{"formula": "MoCoN2", "sg": "P63mc", "xc": "PET-OMat-S (machine-learned potential)", "enthalpy of formation [eV atom⁻¹]": -0.19}
{"formula": "RbAsCl3F", "sg": "P1", "xc": "GGA-PBEsol", "remark": "doubtful", "average distance from F to the nearest atom [Å]": 1.764}
{"formula": "L12 Ir3V", "xc": "LDA", "volume per atom [Å^3/atom]": 13.4, "experimental value": "volume = 13.83 Å³/atom (diffraction)"}
{"formula": "Al3Pd2Nb", "sg": "P4/mmm", "xc": "LDA", "density of electronic states g(E) within roughly 0.2 eV on either side of the Fermi level [states/eV per atom]": 0.339}
{"formula": "HfAs", "sg": "R3m", "xc": "r²SCAN", "calculated VBM–CBM gap [eV]": 0.00}
{"formula": "Y2LuLaO6", "sg": "Pm", "xc": "GGA-PBEsol", "vt (polycrystal) [km/s]": 2.465, "Debye temperature derived from elastic moduli [K]": 344.9}
{"formula": "Sr2BaS3", "sg": "P-3m1", "xc": "r²SCAN", "Voigt–Reuss–Hill shear modulus [GPa]": 31.33, "E_VRH [GPa]": 77.60, "C11 [GPa]": 87.90, "C12 [GPa]": 25.95, "C13 [GPa]": 33.50}
{"formula": "Al3GaIn4Sb8", "sg": "P-4m2", "xc": "BLYP", "enthalpy of formation [eV atom⁻¹]": -0.28}
{"formula": "GaIrRuV", "sg": "F-43m", "case": "under 3 GPa", "xc": "HSE06", "lowest zone-centre optic mode frequency (negative when imaginary) [cm-1]": 203.6}
{"formula": "MoReSn2S8", "sg": "P3m1", "xc": "rVV10", "remark": "doubtful: differences from other cells or methods may come from unequal k-meshes, smearings or other settings; without LO-TO splitting", "highest phonon wavenumber at q = 0 (without LO–TO splitting) [cm-1]": 398}
{"formula": "VHfN2", "sg": "P-6", "case": "at the lattice parameters of NbVN2", "xc": "r²SCAN", "phonon resistivity ρph perpendicular to c at room temperature [μΩ-cm]": 50.45, "phonon contribution to the c-axis resistivity at room temperature [μΩ-cm]": 77.82, "electron-phonon mass enhancement parameter λ": 0.517, "electronic mean free path at room temperature [nm]": 2.415}
{"formula": "B2NP", "sg": "P-4m2", "case": "under 4 GPa", "xc": "GFN1-xTB (tight binding)", "lowest zone-centre optic mode frequency (negative when imaginary) [cm-1]": 387.5}